Calculations on MoN4Zn3 in Pmn2_1 with DFT-PBE yield a cell volume per atom of 12.4 Å^3/atom. In experiments on MoN4Zn3 (Pmn21), the volume is 12.33 Å³/atom (295 K, diffraction).

With DFT-r2SCAN, we obtain for CoGa2Gd in Cmmm a cell volume per atom of 18.1 Å^3/atom.

With r2SCAN+rVV10, we obtain for C8F2Ta5Ti4 in P-3m1 a cell volume per atom of 11.2 Å^3/atom.

Calculations on BaBi2Li2Sr in P-3m1 with DFT-r2SCAN yield a cell volume per atom of 31.5 Å^3/atom.

Calculations on Bi2Cl8Hg3S2 in C2/m with r2SCAN+rVV10 yield a cell volume per atom of 26.5 Å^3/atom. Experimentally, it has a volume of 26.40 Å³/atom (293 K, diffraction).

With DFT-r2SCAN, we obtain for GdWNiB6 in Imm2 a cell volume per atom of 9.8 Å^3/atom.

With DFT-r2SCAN, we obtain for LiNbO3 in C2/m a cell volume per atom of 12.3 Å^3/atom. When LiNbO3 (R3c) is measured, the volume is 10.62 Å³/atom (diffraction).

Calculations on Au2NaP in P4/nmm with HSEsol yield a cell volume per atom of 20.9 Å^3/atom.

With r2SCAN+U, we obtain for F3V in I4_132 a cell volume per atom of 19.6 Å^3/atom. As measured, F3V (R-3c) has a volume of 12.95 Å³/atom (diffraction).

Calculations on Zr3GeO8 in I-42m with DFT-r2SCAN yield a cell volume per atom of 11.0 Å^3/atom. In experiments on it, the volume is 10.91 Å³/atom (diffraction).

With DFT-r2SCAN, we obtain for As4FeLa2 in Fmm2 a cell volume per atom of 23.9 Å^3/atom.

Calculations on CrHO2 in P2_13 with DFT-PBE yield a cell volume per atom of 7.6 Å^3/atom. Measurements on CrHO2 (Pmn21) find a volume of 7.82 Å³/atom (diffraction).

With DFT-r2SCAN, we obtain for CuLi5S3 in Imm2 a cell volume per atom of 14.9 Å^3/atom.

With DFT-r2SCAN, we obtain for Cu2NiZn in I-4m2 a cell volume per atom of 11.5 Å^3/atom. Measurements on Cu2NiZn (P4/mmm) find a volume of 12.01 Å³/atom (diffraction).

Calculations on Li2O4SrTi in I4mm with r2SCANh yield a cell volume per atom of 11.7 Å^3/atom.

Calculations on BeN2Zr in Cmcm with DFT-r2SCAN yield a cell volume per atom of 9.3 Å^3/atom.

Calculations on NbSbTe2 in P-3m1 with r2SCAN+rVV10 yield a cell volume per atom of 28.8 Å^3/atom.

With DFT-PBE, we obtain for CsAlI4 in I41/a a cell volume per atom of 53.7 Å^3/atom.

With DFT-r2SCAN, we obtain for CoCu3In2 in P6_3/mmc a cell volume per atom of 14.8 Å^3/atom.

With DFT-HSE06, we obtain for AlCu3S3 in R-3 a cell volume per atom of 15.6 Å^3/atom.

With r2SCAN+rVV10, we obtain for spinel CdSe4Y2 in Fd-3m a cell volume per atom of 28.5 Å^3/atom.

Calculations on Be2Os4Si3 in Amm2 with DFT-r2SCAN yield a cell volume per atom of 11.8 Å^3/atom.

Calculations on Cu2Li5O8 in Pm with DFT-PBE yield a cell volume per atom of 10.6 Å^3/atom.

With r2SCAN+rVV10, we obtain for Fe2OCl4 in C2/m a cell volume per atom of 25.6 Å^3/atom.

Calculations on S4Yb2Zr in I4/mmm with BEEF-vdW yield a cell volume per atom of 23.2 Å^3/atom.

With DFT-r2SCAN, we obtain for CrF3 in R-3c a cell volume per atom of 11.7 Å^3/atom.

Calculations on CePt2Si2 in P4/nmm with DFT-PBEsol yield a cell volume per atom of 17.3 Å^3/atom.

Calculations on Hf2LuN2 in R-3m with DFT-r2SCAN yield a cell volume per atom of 14.6 Å^3/atom.

With DFT-PBE, we obtain for GaTeBr in Pnnm a cell volume per atom of 36.6 Å^3/atom.

Calculations on BeCl4Cr in P4_2/mcm with r2SCAN+U yield a cell volume per atom of 28.4 Å^3/atom.

With DFT-r2SCAN, we obtain for BBa2C3N3 in R3m a cell volume per atom of 18.6 Å^3/atom.

Calculations on AgLuSe2 in R-3m with r2SCAN+rVV10 yield a cell volume per atom of 22.9 Å^3/atom.